Simulation summary

Sr2ZrTiO6 (P4/mbm) by PBEsol → calculated bandgap 1.99 eV
Rb2ScAgBr6 (Fm-3m) by rSCAN → calculated bandgap 3.26 eV
24R-SiC (R3m) by PBE → calculated bandgap 1.72 eV; vs lab value: band gap 2.73 eV (24-layer polytype, optical)
Ge3Si3N8 (R3) by r2SCAN → calculated bandgap 3.33 eV
MnCoNi6 (C2/m), +1% (001) biaxial strain by PBEsol → calculated bandgap 0.00 eV
Ga3AlP4 (P-4m2) by HSE06@PBE → calculated bandgap 2.28 eV
Ge4SOSeTe (Pm) by r²SCAN+rVV10 → calculated bandgap 0.48 eV
Cd2SSe (P4/mmm), uniaxially strained by +0.8% along [001] by PBEsol+D3 → calculated bandgap 0.00 eV
Al2GaAs3 (Imm2) by r2SCAN → calculated bandgap 1.79 eV
rock-salt NaCl (Fm-3m) by GW (G₀W₀@PBE) → calculated bandgap 8.14 eV; vs lab value: band gap 8.8 eV (single crystal, approximate, from Wannier-Mott exciton series limit)
RuAs4 (P21/c), +1% (100) biaxial strain by PBE → calculated bandgap 0.00 eV
SnSiO4 (P2) by r2SCAN → calculated bandgap 3.20 eV
KLaSn2O6 (P4/mmm), -1.6% (100) biaxial strain by PBEsol → calculated bandgap 1.71 eV
Cd2SeTe (P-4m2) by HSEsol → calculated bandgap 1.24 eV
HgClI (P-4m2), sheared by +3% between the [100] and [001] axes by GW (G₀W₀@PBE) → calculated bandgap 1.48 eV
LaBi3O8 (Cm), +4.5% (100) biaxial strain by mBJ → calculated bandgap 1.41 eV